compound & symmetry & system & experiment & functional & remark & result \\
\hline
Sr2RuSnO6 & I4/m & at a pressure of 5 GPa & - & r²SCAN & - & net magnetic moment 0.20 μB/atom \\
Hg2TeS & R-3m & - & - & r²SCAN & doubtful & formation energy -0.01 eV/atom \\
Mg3Zn2O5 & R-3m & ε_biax = -3% in the (0001) plane & - & GGA-PBE & - & mean electron effective mass 0.33 m_e \\
Cu (copper) & - & - & volume 11.50 Å³/atom (diffraction) & r²SCAN & - & volume 11.5 Å³/atom \\
PdAu2InSn & P3m1 & - & - & MS2 & - & density of states within about 0.2 eV of the Fermi level 0.315 states/eV per atom \\
PbGa2O4 & Ama2 & - & - & GGA-PBE & doubtful & mean electron effective mass 0.92 m_e \\
TaSnSe4 & P-3m1 & - & - & PBE+D3(BJ) & without LO-TO splitting & highest zone-center phonon frequency 269 cm-1 \\
Na3TaNb2O9 & Cm & - & - & HSE06@PBE & - & theoretical band gap 4.01 eV \\
NbTa & Cmmm & - & - & r²SCAN & - & density of states within about 0.2 eV of the Fermi level 1.304 states/eV per atom; mean Fermi velocity 5.697 10⁵ m/s \\
LaFe3Si2 & P6/mmm & spins alternating (0001) planes & - & GGA-PBE & - & net magnetic moment 0.00 μB/atom \\
Ba2AgAuSb2 & P-6m2 & lattice fixed to that of Ba2AgAuBi2 & - & revPBE & doubtful & density of states within about 0.2 eV of the Fermi level 0.032 states/eV per atom \\
Sc3InAlN5 & R3m & - & - & GGA-PBE & - & hole mass (harmonic mean over directions) 0.634 m_e \\
Ca2TiSnO6 & P4/mmm & at a pressure of 6 GPa & - & r²SCAN & doubtful & hole mass (harmonic mean over directions) 1.102 m_e \\
ZrSe2 (zirconium diselenide) & - & two-dimensional structure & - & LDA (VWN) & - & hole mass (harmonic mean over directions) 0.159 m_e \\
In3Ga2As2Sb3 & R3m & - & - & PET-OMAD-S (machine-learned potential) & - & formation energy -0.08 eV/atom \\
YAlN2 & P4/mmm & - & - & GGA-PBEsol & - & mean electron effective mass 0.09 m_e \\
GeSe & - & sheet, +6% uniaxial strain along a shortest lattice vector & - & GGA-PBEsol & doubtful: the k-points may have missed a band edge, or a crossing of bands & ionization energy 4.41 eV \\
AlIn3N4 & Cm & - & - & PW91 & - & theoretical band gap 0.43 eV \\
SnCdSSe & Pm & on the lattice of SnGeSSe & - & LDA & - & theoretical band gap 0.00 eV \\
NaCl (table salt) & P63/mmc & - & - & GGA-PBE & - & lowest optical phonon at the zone centre (negative if imaginary) 83.08 cm⁻¹ \\
NbMo3S4Se4 & Pm & - & - & LDA & - & formation energy -0.98 eV/atom \\
In3BN4 & P3m1 & - & - & r²SCAN & - & theoretical smallest direct gap 0.404 eV \\
CdMn2ZnTe4 & R3m & uniaxially strained by -0.8% along [11-20] & - & GGA-PBE & doubtful: the gap is so narrow that the bands may be inverted & mean electron effective mass 0.82 m_e \\
In2GaP3 & P3m1 & - & - & PBEsol+D3 & doubtful: it includes the strain energy of another functional's geometry & formation energy -0.23 eV/atom \\
Fe2Ni & I4/mmm & starting from orthorhombic Fmmm & - & WC & - & net magnetic moment 1.87 μB/atom \\
Ag9InGeBi & P3m1 & - & - & AM05 & - & formation energy 0.04 eV/atom \\
MgN2 & I4/mmm & - & - & PET-MAD-S 1.6 (machine-learned potential) & - & volume 9.9 Å³/atom \\
Ga3InN4 & C2/m & - & - & SevenNet-l3i5 (machine-learned potential) & - & volume 11.2 Å³/atom \\
olivine-type lithium manganese arsenate & - & - & - & HSE & not the ground state & theoretical band gap 2.95 eV \\
alpha′-Ag3In & Pm-3m & at 5 GPa & Ag3In (Pm-3m) at ambient pressure: volume 17.79 Å³/atom (diffraction) & GGA-PBE & - & volume 18.0 Å³/atom \\
YPt2InP & P4/nmm & at a pressure of 10 GPa & - & LDA+SOC & - & density of states within about 0.2 eV of the Fermi level 0.530 states/eV per atom \\
ZnSiN2 (zinc silicon nitride) & P3m1 & - & - & GGA-PBEsol & - & lattice constant a 3.044 Å; lattice constant c 5.210 Å; density 4.825 g/cm³; mean distance to the nearest neighbour 1.781 Å; shortest distance from Si to its first shell of neighbours 1.654 Å; longest distance from Si to its first shell of neighbours 1.654 Å \\